beta-BiKS₂ (P2/m ordered phase, 50% dissimilar pairs) was studied in PBE, where its calculated band gap equals 1.50 eV. Measurements on BiKS2 (R-3m) find an optical gap of 1.55 eV (at room temperature, by diffuse reflectance, on a powder).
Ga₂InN₆Sc₃ (P3m1) (-3.6% biaxial strain parallel to (0001)) was studied in r²SCAN (remark: without LO-TO splitting), where its top optical phonon equals 730 cm⁻¹.
Ge₂N₄Si (P2₁/m) (-1% uniaxial strain parallel to [100]) was studied in PBEsol, where its volume equals 11.8 Å³ per atom.
CaO₆Sn₂Sr (Fm3̄m) (external pressure of 7.5 GPa) was studied in r²SCAN, where its volume equals 12.7 Å³ per atom.
Within LDA, Co₂P (Fm3̄m) is found to have an energy of formation of -0.71 eV per atom. When Co2P (Pnma) is measured, the formation enthalpy is -196 kJ/mol (298 K).
bcc Au was studied in WC (remark: doubtful), where its density of states within about 0.2 eV of the Fermi level equals 0.281 states/eV per atom.
Within PBE, a 2D sheet of HfSe₂SnTe₂ (+3% in-plane biaxial strain) (remark: doubtful) is found to have an energy relative to the unstrained cell of 12.80 meV/atom.
Fe₂HfO₆Pb (R3) was studied in PBE+U, where its largest spin moment on one atom equals 4.144 μB.